With PBEsol, we obtain for CrFe2Pd2 (space group #139) (at 1.5 GPa) (remark: doubtful) a volume of 12.4 A^3/atom.
As measured, Ba2ZrO4 (I4/mmm) has a volume of 17.16 Å³/atom (diffraction). With PET-MAD-S 1.6 (machine-learned potential), we obtain for Ruddlesden-Popper Ba2ZrO4 (space group I4/mmm) a volume of 16.9 A^3/atom.
With LDA, we obtain for GaAl3PAs3 (space group #6) a volume of 21.8 A^3/atom.
Calculations on Mg3ZnSeTe3 (space group #8) with PET-OMAD-S (machine-learned potential) yield a volume of 30.1 A^3/atom.
When CdO (Fm-3m) is measured, the volume is 12.94 Å³/atom (diffraction). Calculations on CdO (space group Cmc21) with PBEsol yield a volume of 16.3 A^3/atom.
With MACE-MPA-0+D3(BJ) (machine-learned potential), we obtain for InGaAsSb (space group #25) (-4.5% uniaxial strain along [100]) a volume of 28.0 A^3/atom.
With r2SCAN, we obtain for NaCaLaBr6 (space group #143) a volume of 28.3 A^3/atom.
With WC, we obtain for Sr2GeO4 (space group P21/m) (at 4 GPa) a volume of 14.5 A^3/atom.
Calculations on Ta2WO8 (space group #8) (+1.5% biaxial strain in the (001) plane) with HSE06 yield a volume of 14.0 A^3/atom.
With vdW-DF3-opt1, we obtain for CdZn3Te2Se2 (space group #38) a volume of 26.8 A^3/atom.
In the lab, NbPd3 (I4/mmm) shows a volume of 15.01 Å³/atom (diffraction). Calculations on NbPd3 (space group #69) with OFR2 yield a volume of 15.0 A^3/atom.
With HSE06, we obtain for Pb2GeSe2Te (space group #156) a volume of 29.0 A^3/atom.